Formula & Space group & lab value & Method & Remark & Result \\
\hline
tetragonal K$_{2}$MgZnF$_{6}$ & #123 & - & HSE06 & - & theoretical minimum vertical gap between the valence and conduction bands 8.29 eV \\
trigonal Hf$_{2}$(CN$_{2}$)N$_{2}$ & #164 & - & HSE06 & - & theoretical minimum vertical gap between the valence and conduction bands 3.87 eV \\
NdNb2O6F & #74 & - & HSE06 & 4f levels left out & theoretical minimum vertical gap between the valence and conduction bands 4.21 eV; theoretical band gap including spin-orbit coupling 3.97 eV \\
monoclinic Ba$_{2}$Ti$_{6}$O$_{13}$ & #12 & - & r2SCAN & - & theoretical minimum vertical gap between the valence and conduction bands 0.30 eV; theoretical band gap including spin-orbit coupling 0.12 eV \\
Ruddlesden-Popper Sr3Fe2O6 & I4/mmm & - & r²SCAN+U & - & theoretical minimum vertical gap between the valence and conduction bands 2.47 eV; theoretical band gap including spin-orbit coupling 2.31 eV \\
chalcopyrite BeSiAs$_{2}$ & - & - & HSE06 & - & theoretical minimum vertical gap between the valence and conduction bands 1.64 eV \\
rhombohedral ScSbTe$_{3}$ & #160 & - & r²SCANh & - & theoretical minimum vertical gap between the valence and conduction bands 1.20 eV; theoretical band gap including spin-orbit coupling 0.63 eV; crystal density 5.71 g/cm^3; signed distance to the hull of all other phases (positive above) 18 meV/atom \\
monoclinic LaGaGe$_{2}$O$_{7}$ & #14 & - & HSE06 & - & theoretical minimum vertical gap between the valence and conduction bands 5.16 eV; theoretical band gap including spin-orbit coupling 4.97 eV; crystal density 5.50 g/cm^3; signed distance to the hull of all other phases (positive above) -6 meV/atom \\
orthorhombic LuTa$_{3}$O$_{9}$ & #62 & - & HSE06 & - & theoretical minimum vertical gap between the valence and conduction bands 4.29 eV \\
tetragonal Ce$_{2}$InO$_{2}$ & #139 & - & HSE06 & - & theoretical minimum vertical gap between the valence and conduction bands 0.15 eV; crystal density 6.19 g/cm^3; signed distance to the hull of all other phases (positive above) 57 meV/atom \\
orthorhombic K$_{2}$Th$_{2}$Se$_{5}$ & #63 & - & HSE06 & - & theoretical minimum vertical gap between the valence and conduction bands 2.84 eV; theoretical band gap including spin-orbit coupling 2.75 eV \\
rhombohedral HgAl$_{4}$P$_{4}$Se & #160 & - & HSE06 & - & theoretical minimum vertical gap between the valence and conduction bands 2.29 eV; theoretical band gap including spin-orbit coupling 1.67 eV \\
KZnAs & P63/mmc & - & HSE06 & - & theoretical minimum vertical gap between the valence and conduction bands 1.24 eV \\
orthorhombic Bi$_{2}$O$_{2}$(TeO$_{3}$) & #39 & band gap = 3.21 eV & HSE06 & - & theoretical minimum vertical gap between the valence and conduction bands 3.14 eV; theoretical band gap including spin-orbit coupling 3.07 eV \\
hexagonal BaAgP & #194 & - & HSE06 & - & theoretical minimum vertical gap between the valence and conduction bands 1.10 eV; crystal density 5.84 g/cm^3; signed distance to the hull of all other phases (positive above) -70 meV/atom \\
orthorhombic Ba$_{3}$Al$_{2}$N$_{4}$ & #52 & - & HSE06 & - & theoretical minimum vertical gap between the valence and conduction bands 2.72 eV \\